First-principles data

HfZr₂Ru₃ [#123], uniaxially strained by -4.5% along [001], zero transverse strain by HSE06 -> theoretical band gap E_g 0.00 eV
AuSiAs [#160] by PBEsol -> conduction-band effective mass 0.15 m0
ordered Cs₂S₀.₅Se₀.₅ [#166] by PBEsol (remark: without LO-TO splitting) -> highest phonon wavenumber at q = 0 (without LO–TO splitting) 150 cm⁻¹
MgAu2ZnGa [P3m1] by RPA@r2SCAN (remark: doubtful: it includes the strain energy of another functional's geometry) -> E_form -0.33 eV per atom
MgZnS2 [I41/amd] by LDA -> theoretical band gap E_g 0.92 eV
SnTiS2Se2 [P3m1] by rVV10 -> E_form -0.79 eV per atom
AgAuIn₂ [#38] by PET-OMat-S (machine-learned potential) -> G_Hill 13.44 GPa, VRH Young's modulus 37.50 GPa, Hill-averaged Poisson ratio 0.395, isotropic aggregate V_P 2.765 km/s, v_t (polycrystal) 1.152 km/s, θ_D from the mean sound velocity 138.7 K
Ti₂SiC [#160] by r2SCAN (remark: without LO-TO splitting) -> highest phonon wavenumber at q = 0 (without LO–TO splitting) 637 cm⁻¹
TiIrGe [F-43m] by LDA (VWN) -> theoretical band gap E_g 0.00 eV [lab value: TiIrGe (Pnma): band gap = 0 eV (a metal, no gap)]
Zr₂TiCo₆Sn₃ [#71] by r2SCAN -> electronic density of states near the Fermi level (within about 0.4 eV) 0.270 states/eV per atom, DOS spin polarization near E_F 51.31 %, maximum zone-centre vibrational frequency of the computational cell 249.1 cm⁻¹, largest atomic spin magnetic moment 1.253 μ_B, mixing enthalpy with respect to Fm3̄m ZrCo₂Sn and Fm3̄m TiCo₂Sn 8.029 meV per atom
BaSr₂H₃O₃Br₃ [#146] by r2SCAN+D4 -> total (electronic + ionic) dielectric constant 8.1
CaClI [#12], under an applied pressure of 2 GPa by HSE06+D3 (remark: without LO-TO splitting) -> highest phonon wavenumber at q = 0 (without LO–TO splitting) 254 cm⁻¹